First-principles data

PBEsol+U gives the (11-20) surface of NaCrSe2 in R-3m (7.4 Å film) a net moment of 0.75 μB per atom.
r²SCAN predicts that the (100) surface of Ni2MnGa in I4/mmm (7.5 Å film) has a net moment of 1.19 μB per atom.
GGA-PBEsol predicts that the (10-10) surface of L11 CoPt (3.8 Å thick film) has a net moment of 1.21 μB per atom.
WC gives rhombohedral IrCo<sub>6</sub> in R-3, no. 148 a net moment of 1.31 μB per atom.
GGA-PBEsol predicts that hexagonal CoAg in P6<sub>3</sub>/mmc, no. 194 has a net moment of 0.84 μB per atom.
GGA-PBE predicts that the (110) surface of Co in Fm-3m (6.1 Å film) has a net moment of 1.70 μB per atom.
GGA-PBE gives a (100)-cut slab of MnVO<sub>4</sub> (~10 Å slab cut parallel to {110} of the tetragonal parent structure, with Se occupying the outermost O sites) a net moment of 0.68 μB per atom.
LDA gives the (11-20) surface of rhombohedral FePd (iron palladium) in R-3m, no. 166 (9.3 Å thick film) a net moment of 1.61 μB per atom.
LDA (VWN) gives the (111) surface of L12 FePd<sub>3</sub> (4.5 Å thick film) a net moment of 1.04 μB per atom.
GGA-PBEsol gives tetragonal CaCo<sub>2</sub>As<sub>2</sub> in I4/mmm, no. 139 a net moment of 0.25 μB per atom.
GGA-PBE predicts that the (110) surface of orthorhombic CoPtAuCu in Pmm2, no. 25 (8.9 Å thick film) has a net moment of 0.58 μB per atom.
GGA-PBEsol gives rutile vanadium dioxide in P4<sub>2</sub>/mnm, no. 136 a net moment of 0.33 μB per atom.
revPBE gives the (100) surface of monoclinic Fe<sub>4</sub>Ni in C2/m, no. 12 (5.7 Å thick film) a net moment of 2.36 μB per atom.
GGA-PBEsol predicts that cubic MnTi<sub>2</sub>O<sub>4</sub> has a net moment of 0.53 μB per atom.
GGA-PBE gives DyFe2Ge2 in I4/mmm a net moment of 1.25 μB per atom. In experiments on DyFe2Ge2 (I4/mmm), the saturation moment per atom is 2.04 μB (in a saturating field, along c, 2 K, SQUID magnetisation at 55 kOe).
r2SCAN+rVV10 predicts that monoclinic MnPSe<sub>3</sub> (manganese phosphorus triselenide) in C2/m, no. 12 (remark: not the ground state) has a net moment of 1.00 μB per atom.